With M06-HF, we obtain for Al$_2$NP (Pmc2$_1$, #26) a theoretical VBM–CBM gap of 5.94 eV. Calculations on ilmenite-type nickel titanium oxide (+4.5% uniaxial strain along [1-100], other dimensions held) with HSE06 (remark: not the ground state) yield a theoretical VBM–CBM gap of 4.13 eV. With HSE06, we obtain for Ta$_3$Pt$_2$ (Fmmm, #69) a theoretical VBM–CBM gap of 0.00 eV. Calculations on WSTe (R3m, #160) with DD-RSH-CAM yield a theoretical VBM–CBM gap of 1.03 eV. Calculations on InAlN$_2$ (Pmc2$_1$, #26) (-2.4% biaxial strain in the (010) plane) with GLLB-SC yield a theoretical VBM–CBM gap of 2.63 eV. In experiments on Al0.5In0.5N (alloy, wurtzite, P63mc), the optical gap is 2.56 eV (film, sputtered on sapphire, degenerate n-type 10^20-10^21 cm-3, Burstein-Moss shifted). Calculations on Mg2HgZnSe4 (Pmm2) with RS-DDH yield a theoretical VBM–CBM gap of 2.22 eV. Calculations on RbTlHfF$_6$ (P312, #149) (on the lattice of CsTlHfF6) with HSE06 yield a theoretical VBM–CBM gap of 6.26 eV. With PBEsol, we obtain for CsRhTe2 (R-3m) a theoretical VBM–CBM gap of 0.51 eV. Calculations on V$_6$Mo$_3$MnCr$_2$ (Cmmm, #65) with HSE06 yield a theoretical VBM–CBM gap of 0.00 eV. With PBEsol, we obtain for AuInS$_2$ (Pmn2$_1$, #31) a theoretical VBM–CBM gap of 0.00 eV. With HSE06, we obtain for Cs2SbF5 (Cmcm) a theoretical VBM–CBM gap of 6.13 eV. With PBEsol, we obtain for HfZnBi (I4/mmm) a theoretical VBM–CBM gap of 0.00 eV. Calculations on HgZn$_3$S$_3$Te (P3m1, #156) with HSE06 yield a theoretical VBM–CBM gap of 0.72 eV. Calculations on TiCrIr6 (P4/mmm) with HSE06 yield a theoretical VBM–CBM gap of 0.00 eV. With PBEsol, we obtain for spinel In$_5$AgS$_8$ a theoretical VBM–CBM gap of 0.00 eV. Experimentally, In5AgS8 (alloy, Fd-3m) has a band gap of 1.9 eV (20 K, optical absorption edge). With LC-ωPBE, we obtain for SnSi2Ge3 (I-4m2) (-2% uniaxial strain along [001]) a theoretical VBM–CBM gap of 4.87 eV.